Simulation summary

diamond cubic elemental silicon by PBE → average volume per atom 20.5 Å³ per atom [experiment: volume = 20.02 Å³/atom (diffraction)]
ordered Mg0.6Zn0.4O [No. 166] by SevenNet-l3i5 (machine-learned potential) → average volume per atom 9.9 Å³ per atom
AuCu I by MS2 → average volume per atom 14.3 Å³ per atom [experiment: volume = 14.39 Å³/atom (diffraction)]
WNbS3Se [P3m1] by PBE+D3(BJ) → average volume per atom 18.6 Å³ per atom
Ge6Si5Sn [No. 6] by r2SCAN → average volume per atom 22.4 Å³ per atom
PbSeTeZn [No. 160] by r2SCAN → average volume per atom 33.7 Å³ per atom
ordered Ge0.9Si0.1 [No. 119], under biaxial strain of +2.4% in the (001) plane by PBEsol → average volume per atom 23.1 Å³ per atom
Cd3Zn2S3Se2 [Cm] by PET-OMat-S (machine-learned potential) → average volume per atom 25.0 Å³ per atom
BeSiN2 (beryllium silicon nitride) [No. 156] by PBE → average volume per atom 8.6 Å³ per atom [experiment: BeSiN2 (Pna21): volume = 8.36 Å³/atom (diffraction)]
ClCu2N [No. 5] by PET-OMAD-S (machine-learned potential) → average volume per atom 14.1 Å³ per atom
Sr2TiNbO6 [P4/mmm] by LDA → average volume per atom 12.1 Å³ per atom
Ag5F8Fe [No. 166] by PBE+U → average volume per atom 17.3 Å³ per atom